{"formula": "C14H13Ag2NO5P2", "sg": "P-1", "xc": "hybrid DFT (HSE06)", "theoretical E_g^dir [eV]": 4.19, "theoretical energy gap including spin-orbit interaction [eV]": 4.09}
{"formula": "Mo2Pd5Pt5", "sg": "C2/m", "xc": "DFT (r2SCAN)", "Mo 4d orbital occupancy per atom": 5.0, "centroid of the occupied Mo 4d PDOS (E_F = 0) [eV]": -3.46, "Pd 4d orbital occupancy per atom": 9.2, "centroid of the occupied Pd 4d PDOS (E_F = 0) [eV]": -3.19, "Pt 5d orbital occupancy per atom": 8.9, "centroid of the occupied Pt 5d PDOS (E_F = 0) [eV]": -3.78}
{"formula": "Ti5ZnIn2", "sg": "I4/mmm", "xc": "DFT (r2SCAN)", "largest local spin moment inside an integration sphere [μ_B]": 0.64}
{"formula": "monoclinic yttria", "experiment": "bulk modulus 155 GPa (powder, pressure-volume equation of state)", "xc": "DFT (r2SCAN)", "first-order pressure coefficient of the electronic gap [meV/GPa]": 13.6, "theoretical bandgap volume deformation potential α_V [eV]": -2.06, "theoretical volume deformation potential of the minimum direct band gap [eV]": -2.07, "bulk modulus under hydrostatic loading [GPa]": 152}
{"formula": "CuZrTiSe4", "sg": "Imma", "xc": "DFT (r2SCAN)", "electric field gradient V_zz at Cu [×10²¹ V/m²]": -1.11, "EFG asymmetry (Cu)": 0.81, "magnitude of the Cu quadrupole coupling constant [MHz]": 5.88, "Cu NQR frequency ν_NQR (highest line) [MHz]": 3.25, "electric field gradient V_zz at Zr [×10²¹ V/m²]": 1.96, "EFG asymmetry (Zr)": 0.31}
{"formula": "SrMo3(BO3)4", "sg": "P1", "xc": "r2SCAN+U", "formation energy per atom [eV/atom]": -2.51}
{"formula": "Na3Li2NpO6", "sg": "C2/m", "xc": "DFT (r2SCAN)", "m*_h (12° off [10−1]) [m0]": 2.2, "b-axis hole mass m_h,b [m0]": 6.4, "m*_h (9° off [101]) [m0]": 6.8}
{"formula": "BaAgAuTe2", "sg": "Cmme", "xc": "r2SCAN+rVV10", "average Ag Bader charge [e]": 0.23, "average Ba Bader charge [e]": 1.40, "average Au Bader charge [e]": -0.24, "average Te Bader charge [e]": -0.70}
{"formula": "ScMgInSn", "sg": "Pmmm", "xc": "DFT (r2SCAN)", "bulk resistivity times mean free path along the axis where the product is largest [×10⁻¹⁶ Ω m²]": 13.1}
{"formula": "double perovskite Sm2MgIrO6", "xc": "DFT (r2SCAN)", "M_tot (excl. 4f) [μB per formula unit]": 0.00}
{"formula": "Ta9Te8", "sg": "P1", "xc": "DFT (r2SCAN)", "closest Ta–Ta contact distance [Å]": 2.64, "minimum tantalum–tellurium bond distance d_min [Å]": 2.77}
{"formula": "K2EuIO6", "sg": "Fm-3m", "xc": "DFT (r2SCAN)", "average Bader volume per K atom [Å³]": 17.4, "average Bader volume per Eu atom [Å³]": 14.9, "average Bader volume per I atom [Å³]": 8.2, "average Bader volume per O atom [Å³]": 14.4}
{"formula": "Cu2SbF8", "sg": "C2/m", "xc": "r2SCAN+U", "average volume per atom [Å³ per atom]": 13.2}
{"formula": "GdCI", "sg": "C2/m", "xc": "r2SCAN+rVV10", "Gd 5d contribution to N(E_F) in states per eV per Gd atom": 0.34, "Gd 4f contribution to N(E_F) in states per eV per Gd atom": 0.048, "C 2p contribution to N(E_F) in states per eV per C atom": 0.19, "I 5p contribution to N(E_F) in states per eV per I atom": 0.040}
{"formula": "CaZn2Sb2", "sg": "P-3m1", "experiment": "band gap 0.26 eV (polycrystal, thermal gap from the Seebeck maximum)", "xc": "hybrid DFT (HSE06)", "theoretical VBM–CBM gap [eV]": 0.51}
{"formula": "YPdSn3", "sg": "I4mm", "xc": "DFT (r2SCAN)", "imaginary part of the interband dielectric function at 0.5 eV": 58, "imaginary part of the interband dielectric function at 0.75 eV": 45, "imaginary part of the interband dielectric function at 1 eV": 40, "imaginary part of the interband dielectric function at 1.25 eV": 38, "imaginary part of the interband dielectric function at 1.5 eV": 36, "imaginary part of the interband dielectric function at 2 eV": 32}
{"formula": "Sc5MgP6", "sg": "C2/m", "xc": "DFT (r2SCAN)", "average volume per atom [Å³ per atom]": 18.9}
{"formula": "HfNbO4", "sg": "P2_1/c", "xc": "DFT (r2SCAN)", "electric field gradient V_zz at Hf [×10²¹ V/m²]": 20.3, "EFG asymmetry (Hf)": 0.14, "magnitude of the Hf quadrupole coupling constant [MHz]": 1653, "Hf NQR frequency ν_NQR (highest line) [MHz]": 354, "electric field gradient V_zz at Nb [×10²¹ V/m²]": -5.50, "EFG asymmetry (Nb)": 0.37}
{"formula": "KTl3Mn2Cl9", "sg": "P-3m1", "xc": "r2SCAN+U+rVV10", "Mn magnetic moment [μ_B]": 4.14}
{"formula": "Na3Pu2SbTe6", "sg": "C2/m", "xc": "r2SCAN+rVV10 shifted to the HSE06 gap", "theoretical absorption edge offset above E_g [eV]": 0.17, "direct absorption onset at α = 10 μm⁻¹ [eV]": 2.31, "direct absorption coefficient at 589 nm [per μm]": 1.6, "ideal solar cell efficiency for a 0.5 μm thick absorber with direct absorption only [%]": 19.6}
{"formula": "LaScMoO6", "sg": "P312", "xc": "DFT (r2SCAN)", "average volume per atom [Å³ per atom]": 13.8}
{"formula": "defect chalcopyrite HgIn2Te4", "sg": "I-4", "xc": "r2SCAN+rVV10", "elastic stiffness C11 [GPa]": 40.3, "elastic stiffness C12 [GPa]": 21.9, "elastic stiffness C13 [GPa]": 23.7, "elastic stiffness C33 [GPa]": 41.5, "elastic stiffness C44 [GPa]": 21.2, "elastic stiffness C66 [GPa]": 20.8}
{"formula": "Nb2VTe4", "sg": "C2/m", "xc": "DFT (r2SCAN)", "remark": "metallic, and in good metals electrons carry most of the heat", "Pugh's ductility index (B/G)": 1.58, "longitudinal elastic wave velocity (v_l) [km/s]": 4.09, "v_t [km/s]": 2.40, "mean sound speed [km/s]": 2.66, "Debye temperature [K]": 273, "minimum lattice thermal conductivity κ_min [W/m-K]": 0.59}
{"formula": "Ca2AgOsO6", "sg": "R3", "xc": "DFT (r2SCAN)", "average on-site plus induced spin moment μ_s per Os [μ_B]": 0.99}
{"formula": "MnFeAl", "sg": "I4mm", "xc": "DFT (r2SCAN)", "magnetization M [Bohr magnetons per atom]": 1.93}
{"formula": "Li2PbSiSe4", "sg": "Cm", "xc": "DFT (r2SCAN)", "r2SCAN band gap without spin-orbit coupling [eV]": 2.05}
{"formula": "Hf2InN", "sg": "R-3m", "xc": "DFT (r2SCAN)", "average Bader volume per Hf atom [Å³]": 14.6, "average Bader volume per In atom [Å³]": 25.8, "average Bader volume per N atom [Å³]": 12.0}
{"formula": "Na3NiH5", "sg": "Cmcm", "xc": "DFT (r2SCAN)", "shear modulus G [GPa]": 22.7, "modulus of elasticity [GPa]": 55.5, "Poisson's ratio": 0.22, "theoretical density [g/cm^3]": 2.29, "bulk modulus under hydrostatic loading [GPa]": 33.0, "elastic anisotropy index Aᵁ": 0.17}
{"formula": "U2Re2C3", "sg": "C2/m", "xc": "DFT (r2SCAN)", "formation energy per atom [eV/atom]": -0.18}
{"formula": "Y4CBi2", "sg": "I4/mmm", "xc": "r2SCAN+rVV10", "C magnetic moment [μ_B]": -0.05}
{"formula": "BaAg2ZnIn", "sg": "Imm2", "xc": "DFT (r2SCAN)", "color coordinate L*": 84, "CIE 1976 a* coordinate": 3, "b*": 3, "chroma in the CIE L*a*b* colour space": 4}
{"formula": "ScZnGe2", "sg": "I4/mmm", "xc": "DFT (r2SCAN)", "small-sphere absorption in water over the 400–700 nm range [μm²/μm³]": 11, "small-sphere absorption in water over the 700–1350 nm range [μm²/μm³]": 4.8}